PET-MAD-S 1.6+D3(BJ) (machine-learned potential) predicts that cubic SnRhV (F4̄3m) (remark: without LO-TO splitting) has a highest phonon wavenumber at q = 0 (without LO–TO splitting) of 231 cm-1. DFT (r2SCAN) gives monoclinic VHfCa₂Sb₄ (P2/m) (remark: without LO-TO splitting) a highest phonon wavenumber at q = 0 (without LO–TO splitting) of 204 cm-1. r2SCAN+D3(BJ) predicts that trigonal Zr₃HfSe₆Te₂ (P3m1) (under biaxial strain of -1.5% in the (0001) plane) (remark: without LO-TO splitting) has a highest phonon wavenumber at q = 0 (without LO–TO splitting) of 268 cm-1. DFT (r2SCAN) gives orthorhombic ordered HgSe₀.₇₅S₀.₂₅ (Amm2) (uniaxially strained by -4.5% along [010]) (remark: without LO-TO splitting) a highest phonon wavenumber at q = 0 (without LO–TO splitting) of 233 cm-1. HSEsol gives A15 V3As (Pm-3n) (remark: without LO-TO splitting) a highest phonon wavenumber at q = 0 (without LO–TO splitting) of 309 cm-1. DFT (PBEsol) gives cubic AgTi (Pm3̄m) (remark: without LO-TO splitting) a highest phonon wavenumber at q = 0 (without LO–TO splitting) of 176 cm-1. DFT (PBEsol) gives cubic AlNb₃C (Pm3̄m) (remark: without LO-TO splitting) a highest phonon wavenumber at q = 0 (without LO–TO splitting) of 693 cm-1. PBE0 gives monoclinic NiCu₂SiO₄ (P2/m) (+1.6% strain along [001], no Poisson relaxation) (remark: without LO-TO splitting) a highest phonon wavenumber at q = 0 (without LO–TO splitting) of 776 cm-1. hybrid DFT (HSE06) predicts that orthorhombic CuNiLa₂ (Amm2) (keeping the La₂PdCu lattice) (remark: without LO-TO splitting) has a highest phonon wavenumber at q = 0 (without LO–TO splitting) of 130 cm-1. PET-OMAD-S (machine-learned potential) gives tetragonal BaKSeCl (P4/mmm) (remark: without LO-TO splitting) a highest phonon wavenumber at q = 0 (without LO–TO splitting) of 149 cm-1. DFT (PBEsol) predicts that double perovskite WCa₃O₆ ([100], [010] shear strain component = +0.75%) (remark: without LO-TO splitting) has a highest phonon wavenumber at q = 0 (without LO–TO splitting) of 798 cm-1. In experiments on unstrained WCa3O6 (P21/c), the highest zone-centre phonon is 811 cm⁻¹ (powder, Raman). DFT (PBEsol) gives Ac2O3 (P-3m1) (at 8 GPa) (remark: without LO-TO splitting) a highest phonon wavenumber at q = 0 (without LO–TO splitting) of 436 cm-1. DFT (r2SCAN) predicts that rhombohedral ordered CdS₀.₄Se₀.₆ (R3̄m) (remark: without LO-TO splitting) has a highest phonon wavenumber at q = 0 (without LO–TO splitting) of 262 cm-1. DFT (PBEsol) predicts that C54 TiGe₂ (Fddd) ((001) plane strained biaxially by +1%, remaining dimensions unchanged) (remark: without LO-TO splitting) has a highest phonon wavenumber at q = 0 (without LO–TO splitting) of 311 cm-1. HSE06+D3(BJ) gives trigonal MoNbS₃Se (P3m1) (remark: without LO-TO splitting) a highest phonon wavenumber at q = 0 (without LO–TO splitting) of 455 cm-1. hybrid DFT (HSE06) gives tetragonal TlNa₂PO₄ (I4̄2m) (remark: without LO-TO splitting) a highest phonon wavenumber at q = 0 (without LO–TO splitting) of 996 cm-1.